| Formula | Space group | System | Functional | Remark | Result | experiment |
|---|---|---|---|---|---|---|
| Ag5Cu4 | I4/mmm | (101) surface, 11.3 Å film | r2SCAN meta-GGA | - | mean distance to the closest neighbouring atom 2.612 Å; z$_{max}$ − z$_{min}$ of the slab's atomic positions 11.06 Å; shortest interatomic distance 2.392 Å | - |
| monoclinic La$_2$CoMnO$_6$ | - | (010) face, t$_{film}$ = 5.4 Å | PET-OMat-S (machine-learned potential) | - | surface formation energy 0.84 J/m^2 | - |
| Pt1 Te1 | #166 | P replacing Te, 1/26 substitution | r2SCAN+D3(BJ) | - | substitution energy 0.27 eV | - |
| Fe3 V1 Zr2 | #166 | Mn replacing Fe, 1/12 substitution | GGA-PBEsol | - | density of states N(E) averaged over approximately E$_F$ ± 0.4 eV 1.007 states/eV per atom; spin polarisation near the Fermi level -17.86 %; total spin magnetic moment of the cell 7.813 μB; highest spin moment of any atom 1.381 μB | - |
| MgLaNiAl | - | (110) film, about 8 Å thick (on the ordered crystal's own axes) | WC | - | density of states N(E) averaged over approximately E$_F$ ± 0.2 eV 0.700 states/eV per atom | - |
| As1 Cu3 Se4 | #31 | (110) face, t$_{film}$ = 10.1 Å | GAM | - | density of states N(E) averaged over approximately E$_F$ ± 0.2 eV 0.609 states/eV per atom | - |
| C6 Ta5 W1 | #12 | neutral C-site vacancy (next to 6 Ta), supercell of 36 atoms | GGA-PBEsol | - | density of states N(E) averaged over approximately E$_F$ ± 0.4 eV 0.362 states/eV per atom | - |
| Br1 H1 O1 Rb2 | #11 | (010) face, t$_{film}$ = 4.4 Å | r2SCAN+rVV10 | - | electron affinity 1.15 eV | - |
| Ga8P3As5 | P2 | neutral P vacancy (site 2 of 2), 32-atom cell, from the pure elements | r2SCAN meta-GGA | - | energy of formation 3.85 eV | - |
| C1 Ga1 V2 | #160 | - | TM | - | density of states N(E) averaged over approximately E$_F$ ± 0.2 eV 0.521 states/eV per atom; average Fermi velocity 3.253 10⁵ m/s | - |
| As1 F6 K1 | #12 | - | HSE06 hybrid DFT | - | average volume per atom 16.3 Å3/atom | As1 F6 K1 (R-3): volume 14.17 Å³/atom (291 K, diffraction) |
| M'-LuTaO$_4$ | #13 | Hf replacing Lu, 1/4 substitution | GGA-PBEsol | doubtful: differences from other cells or methods may come from unequal k-meshes, smearings or other settings | highest spin moment of any atom 0.162 μB | - |
| Cr1 O4 Ru1 | #65 | (010) face, t$_{film}$ = 9.6 Å | MACE-MPA-0 (machine-learned potential) | - | surface formation energy 0.61 J/m^2 | - |
| Ge5 Se2 Sn2 Te5 | #8 | Sb replacing Se (next to 6 Ge), 1/6 substitution | HSE06 hybrid DFT | - | theoretical widest band gap in the vicinity of the Fermi level 0.575 eV; theoretical gap between the highest occupied and lowest unoccupied levels 0.000 eV | - |
| RbCo3O6 | - | (010) film, about 13 Å thick (on the ordered crystal's own axes), with Ir for the outermost Co | HSE06 hybrid DFT | - | highest spin moment of any atom 1.078 μB | - |
| 1T'-TaTe$_2$ | - | - | r2SCAN meta-GGA | doubtful: it includes the strain energy of another functional's geometry | ΔH$_f$ -0.41 eV per atom | - |
| Cr3Si-type V$_3$Ge | - | - | TM | - | density of states N(E) averaged over approximately E$_F$ ± 0.4 eV 1.252 states/eV per atom | - |
| VHf2SeS5 | Cm | - | DFT-LDA | - | magnetization M 0.11 μB/atom | - |
| Sn8C4AsPSe2 | Imm2 | - | HSE06 hybrid DFT | - | density of states N(E) averaged over approximately E$_F$ ± 0.4 eV 0.191 states/eV per atom | - |
| scheelite-type BaMoO4 | I41/a | - | HSE06 hybrid DFT | - | lattice parameter a 5.622 Å; lattice parameter c 12.78 Å; volumetric mass density 4.887 g/cc; mean distance to the closest neighbouring atom 1.928 Å; average distance between Ba and its 8 nearest neighbours 2.780 Å | a = 5.56 Å (powder XRD), density 4.975 g/cm³ (scheelite) |
| Cr | Im-3m | Pb substituting for Cr, 1 in 32 | GGA-PBEsol | - | density of states N(E) averaged over approximately E$_F$ ± 0.4 eV 0.765 states/eV per atom | - |
| Ni5 Pt6 Si1 | #65 | (010) face, t$_{film}$ = 17.3 Å | GGA-PBEsol | - | WF 5.34 eV | - |
| Cl2 K1 | #12 | (010) face, t$_{film}$ = 8.7 Å | HSE06 hybrid DFT | - | VBM depth below vacuum 6.80 eV | - |
| Pt2 Te3 | #166 | - | DFT-LDA | - | density of states N(E) averaged over approximately E$_F$ ± 0.4 eV 0.362 states/eV per atom | - |
| Sc6 Sn1 Zn5 | - | (010)-oriented slab, around 7 Å thick, {110} surface in the parent cubic setting | GGA-PBEsol | - | density of states N(E) averaged over approximately E$_F$ ± 0.2 eV 0.992 states/eV per atom | - |
| N1 Sc1 Zr3 | #221 | - | r2SCAN meta-GGA | - | lattice parameter a 4.566 Å | - |
| Ta6 Zn7 | #166 | (10-11) face, t$_{film}$ = 4.3 Å | r2SCAN+SOC | - | WF 4.16 eV | - |
| ordered Cs$_{0.5}$Na$_{0.5}$CdSb | #164 | (11-20) face, t$_{film}$ = 4.8 Å | r2SCAN meta-GGA | - | surface formation energy 0.32 J/m^2 | - |
| ordered PdPtSi$_{0.25}$Ge$_{0.75}$ | #107 | - | HSE06 hybrid DFT | - | average volume per atom 15.6 Å3/atom | - |
| Bi2 Pd1 Y6 | #189 | - | r2SCAN+D3(BJ)-ATM | - | ΔH$_f$ -0.73 eV per atom | - |
| Al2 Au2 Sr1 | #129 | (100) face, t$_{film}$ = 8.9 Å | HSE06 hybrid DFT | - | theoretical band-gap energy 0.00 eV | - |
| A15 Nb$_3$Al | #223 | Rh replacing Nb, 1/24 substitution | GGA-PBEsol | - | density of states N(E) averaged over approximately E$_F$ ± 0.4 eV 1.117 states/eV per atom | - |